Pt2Si2Sr [P4/nmm, No. 129] by r2SCAN meta-GGA => spectral extent of optical hyperbolicity 0.00 eV, average interband dielectric loss factor ε″ over the 800–2500 nm band 39
AgMnO2 [C2/m] by HSE06 hybrid DFT => theoretical E_g 2.4 eV; vs measured: band gap 1.43 eV (powder, indirect optical transition)
C11H11N3O3 [P21, No. 4] by r2SCAN meta-GGA => electronic band gap at the r2SCAN level without SOC 1.82 eV
Ga3Ir4MgY2 [P-4m2, No. 115] by r2SCAN meta-GGA => Ir–Ga nearest-neighbor distance 2.43 Å, Mg–Ir nearest-neighbor distance 2.56 Å, Y–Ga nearest-neighbor distance 3.15 Å
Pt6SnTe2 [I4mm] by r2SCAN meta-GGA => electric field gradient (EFG) V_zz at tin nuclei -1.37 ×10²¹ V/m², EFG asymmetry parameter η at the Sn site 0.00
3R-LiTiS2 [R-3m] by r2SCAN with spin–orbit coupling => orbital moment μ_L of Ti for spins parallel to the c axis -0.013 Bohr magnetons, Ti orbital moment for magnetization along the a axis -0.016 Bohr magnetons
RbMg2TlBi2 [P4mm] by r2SCAN+rVV10 => Mg quadrupolar coupling magnitude 2.17 MHz, maximum magnesium nuclear quadrupole resonance (NQR) frequency 0.648 MHz, electric field gradient (EFG) V_zz at thallium nuclei 11.1 ×10²¹ V/m², EFG asymmetry parameter η at the Tl site 0.00
MgZrPd4Zn2 [P4/mmm] by r2SCAN meta-GGA => Drude plasma energy ħΩ_p 5.31 eV, rms band velocity at the Fermi level 6.11 ×10⁵ m/s, bulk resistivity × electron mean free path 11.7 ×10⁻¹⁶ Ω m², ħω_p,min 3.94 eV, highest plasma frequency ω_p in any direction 5.88 eV, product of bulk resistivity and mean free path (ρ_0λ) along the optimal axis 9.61 ×10⁻¹⁶ Ω m²
Ag2AuTe3 [Immm, No. 71] by r2SCAN meta-GGA => Ag 4d PDOS per atom integrated over occupied states 9.8, centre of gravity of the occupied Ag 4d states with respect to the Fermi energy -4.50 eV, Au 5d PDOS per atom integrated over occupied states 9.6, centre of gravity of the occupied Au 5d states with respect to the Fermi energy -4.63 eV, Te 5s PDOS per atom integrated over occupied states 1.9, centre of gravity of the occupied Te 5s states with respect to the Fermi energy -11.50 eV
AuIn3PtSc3 [P-6, No. 174] by r2SCAN meta-GGA => Sc–Pt nearest-neighbor distance 2.75 Å, Sc–Au nearest-neighbor distance 2.90 Å, Au–In nearest-neighbor distance 2.94 Å
Mn2VZn [P4/mmm, No. 123] by r2SCAN meta-GGA => site-resolved magnetic moment (V) -2.25 Bohr magnetons, site-resolved magnetic moment (Mn) 3.29 Bohr magnetons, site-resolved magnetic moment (Zn) -0.07 Bohr magnetons
CoPtSc2 [P4/mmm, No. 123] by r2SCAN meta-GGA => worst-axis ρ_0λ 15.8 ×10⁻¹⁶ Ω m², charge-current spin polarization P_j 33 %